Q: What does DFT-PBEsol give for tin(IV) oxide (SnO2) [I4/m, no. 87] (lattice fixed to that of PbO2)?
A: The lowest Γ-point phonon frequency excluding acoustic modes (imaginary reported as negative) is 75.27 1/cm.

Q: What does DFT-PBEsol give for N8Sc5Y3 [R-3m, no. 166]?
A: The lowest Γ-point phonon frequency excluding acoustic modes (imaginary reported as negative) is 74.08 1/cm.

Q: What does DFT-PBEsol give for HgIn2SnI4 [C2/m]?
A: The average volume per atom is 35.3 Å3/atom.

Task: estimate the PET-OMat-S (machine-learned potential) result for hcp elemental cadmium [P63/mmc, no. 194] (remark: doubtful: it relaxed to a cell whose proportions differ from the given one's by over 8%; without LO-TO splitting).
Answer: maximum zone-center phonon frequency (no LO-TO splitting) 101 1/cm

Experimentally, In2O3 (Ia-3) has an electronic permittivity of 3.95 and a refractive index of 1.9985 (minimum-deviation prism).
Q: What does r2SCAN+D4 give for diindium trioxide (In2O3) [R-3, no. 148]?
A: The mean high-frequency relative permittivity is 4.252 and the directionally averaged long-wavelength refractive index is 2.062.

Q: What does DFT-PBEsol give for CuGeSiZr [P4/nmm, no. 129]?
A: The average volume per atom is 15.6 Å3/atom.

Task: estimate the hybrid DFT (HSE06) result for Cu2STe [P-4m2].
Answer: computed band gap 0.00 eV

Q: What does DFT-PBEsol give for Pt3Al [Pm-3m] (+1.6% biaxial strain in the (110) plane)?
A: The lowest Γ-point phonon frequency excluding acoustic modes (imaginary reported as negative) is 88.29 1/cm.

Task: estimate the rev-vdW-DF2 result for BiBrCd4STe [I-4m2, no. 119].
Answer: average volume per atom 27.0 Å3/atom

Task: estimate the PET-OMat-S (machine-learned potential) result for CoPd5 [P-62m, no. 189].
Answer: ΔHf 0.03 eV/atom

Q: What does DFT (r2SCAN) give for Mo2TaTi2 [R-3m, no. 166]?
A: The ρλ along the c-axis is 9.382 10⁻¹⁶ Ω m².

Task: estimate the DFT-PBEsol result for MgSnF6 [Fm-3m].
Answer: average volume per atom 15.4 Å3/atom

Q: What does PET-OMat-S (machine-learned potential) give for Ta5V [P4/mmm, no. 123] (+3% [110] uniaxial strain)?
A: The E(ε) − E(0) is 4.578 meV atom⁻¹ and the uniaxial stress σ (positive in tension) is 2.960 GPa.

Q: What does DFT (r2SCAN) give for Rb2AuAs [Cmcm] (on the lattice of Cs2AuAs) (remark: without LO-TO splitting)?
A: The maximum zone-center phonon frequency (no LO-TO splitting) is 193 1/cm.

Q: What does LDA (VWN) give for GeIrSi [Pmn21, no. 31]?
A: The electronic density of states near the Fermi level (within about 0.4 eV) is 0.384 states/eV per atom.

Task: estimate the DFT-PBEsol result for ordered In0.5Al1.5NAs [P3m1, no. 156].
Answer: bulk modulus B0 98 GPa